Simulation summary

NbWMn4 intermetallic (F-43m, no. 216), neutral tungsten-on-manganese antisite defect, 24-atom cell, chemical potentials of the pure elements by hybrid DFT (HSE06) (remark: doubtful: it includes the strain energy of another functional's geometry) => defect formation energy -0.6 eV
ordered Sc0.4In0.6N (11-20) (R3m, no. 160), slab thickness = 5.2 Å by r²SCAN+D3(BJ)-ATM+SOC (remark: doubtful: it includes the strain energy of another functional's geometry) => E_surf 1.8 J m⁻²
Hf2RuGe2 (P4/mbm) by hybrid DFT (HSE06) => density of electronic states g(E) within roughly 0.2 eV on either side of the Fermi level 0.233 states/eV per atom
GeSi8C (Cm, no. 8) by DFT-PBEsol => incompressibility 101 GPa
AuCsNH3 (C2/c, no. 15), potassium-for-cesium substitution, 1 of 8 replaced by HSE03 => calculated widest DOS gap near the Fermi level E_F 0.772 eV, calculated HOMO-LUMO energy gap ΔE_HL 0.772 eV
Nb4SnSe8 (F-43m), As substituting for Sn, 1 in 4 by PBE0 => largest single-site spin moment (m_max) 0.179 Bohr magnetons
Mn2Fe5Al intermetallic (I4/mmm, no. 139), (100) face, slab thickness = 9.7 Å by DFT-PBEsol => E_surf 2.9 J m⁻²
Ta2NbVO10 (P-4m2) by RS-DDH => calculated energy band gap 3.8 eV
CaCoSi (P4/nmm), (100) surface, 5.8 Å film by DFT (LDA) => density of electronic states g(E) within roughly 0.2 eV on either side of the Fermi level 0.710 states/eV per atom
β-bismuth tantalate by optB88-vdW => calculated widest DOS gap near the Fermi level E_F 3.057 eV, calculated HOMO-LUMO energy gap ΔE_HL 3.057 eV; vs measured: band gap = 3.06 eV (powder, UV-vis diffuse reflectance)
Cd2MgSe2Te (11-20) (P3m1, no. 156), slab thickness = 6.6 Å by hybrid DFT (HSE06) => ionization energy 6.1 eV
Ba2PtPd3Ga4 intermetallic (C222, no. 21), lithium-for-gallium substitution (site 2 of 3), 1 of 12 replaced by DFT-PBEsol => density of electronic states g(E) within roughly 0.4 eV on either side of the Fermi level 0.523 states/eV per atom
CdGePAs (010) (Cc, no. 9), slab thickness = 12.4 Å by DFT (LDA) => calculated direct gap E_g,dir 0.918 eV
Mg4HgCd3S2Se6 (Cm, no. 8) by hybrid DFT (HSE06) => formation energy referenced to the P3m1 phases of Cd2Mg2SSe3 and Hg2Mg2SSe3 -3.037 meV/atom
Sr2Mg3Ag2 intermetallic (C2/m, no. 12), gold-for-magnesium substitution (next to 4 Ag and 2 Mg), 1 of 12 replaced by DFT-PBEsol => ΔE_sub -0.6 eV
Ac2S2Te (P-3m1) by HISS => calculated energy band gap 3.4 eV
LaTe2S, neutral missing lanthanum atom in a sheet, calculated in a cell of 32 atoms by HISS => density of electronic states g(E) within roughly 0.4 eV on either side of the Fermi level 0.230 states/eV per atom
Fe3Pt2Ni3 (P4mm), neutral Pt vacancy (next to 8 Fe and 4 Ni), 32-atom cell, from the pure elements by PET-OMat-S (machine-learned potential) => defect formation energy 2.4 eV
YRu4Sn6 (I-42m), Si substituting for Sn (site 1 of 2), 1 in 18 by DFT (r2SCAN) => ΔE_sub -0.2 eV
CdI2-type hafnium diselenide by GW (G0W0@r²SCAN) => calculated widest DOS gap near the Fermi level E_F 1.099 eV, calculated HOMO-LUMO energy gap ΔE_HL 1.099 eV; vs measured: band gap = 1.13 eV (n-type)
NiGe4 (P4/nbm), (101) surface, 7.6 Å film by DFT (LDA) (remark: doubtful: it includes the strain energy of another functional's geometry) => E_surf 0.7 J m⁻²
NbVO5 (P21/m), (010) surface, 5.5 Å film by r²SCAN+D3(BJ) => calculated direct gap E_g,dir 2.652 eV
TiSi7C8 (P3m1, no. 156), nitrogen-for-carbon substitution (site 4 of 8), with 12.5% nitrogen by TPSS (remark: doubtful) => net μ_spin per cell 0.111 Bohr magnetons, largest single-site spin moment (m_max) 0.073 Bohr magnetons
AuCu3Al2 (C2/c), Hg substituting for Au, 1 in 8 by DFT (r2SCAN) => lattice parameter a 5.286 angstrom, cell parameter along the b axis 5.285 angstrom, cell parameter along the c axis 11.88 angstrom, mean distance between the dopant and its 12 nearest neighbours 2.721 angstrom, lattice volume change on a per-atom basis 0.560 %
Y3RuNi2 (P4/mmm) by SOGGA => calculated energy band gap 0.0 eV
LiSr3TaO6 (lithium strontium tantalum oxide) (R-3c, no. 167), neutral missing lithium atom, calculated in a cell of 44 atoms by r²SCAN+rVV10 => calculated widest DOS gap near the Fermi level E_F 4.375 eV, calculated HOMO-LUMO energy gap ΔE_HL 0.000 eV
PtCo2Cu3 (Pm) by DFT-PBEsol => average volume per atom 12 Å³ per atom
Au2Ag7 intermetallic (P-62m, no. 189), platinum-for-silver substitution (11-fold site), 1 of 21 replaced by r²SCAN+SOC (remark: doubtful: it includes the strain energy of another functional's geometry) => ΔE_sub 0.0 eV
Pd3Ag2S (P4132), (001) surface, 5.4 Å film by DFT-PBEsol => vacuum work function 5.0 eV
Zr3Ir2NiZnAl2 (Cm), Hf substituting for Zr (site 1 of 2), 1 in 9 by DFT-PBEsol => ΔE_sub 0.0 eV
La2RhBi4 (P-4m2), neutral Bi vacancy (site 1 of 3), 28-atom cell by DFT (r2SCAN) => mean outward NN displacement Δr around the defect 0.000 angstrom, largest host-atom relaxation distance 0.195 angstrom
Co3Cu intermetallic (R-3m, no. 166), (11-20) face, slab thickness = 6.1 Å by hybrid DFT (HSE06) (remark: doubtful: the cells may be in different spin or electronic states, so their differences needn't come from the stated change) => density of electronic states g(E) within roughly 0.2 eV on either side of the Fermi level 0.209 states/eV per atom, spin polarization near E_F 7.86 %, largest single-site spin moment (m_max) 2.219 Bohr magnetons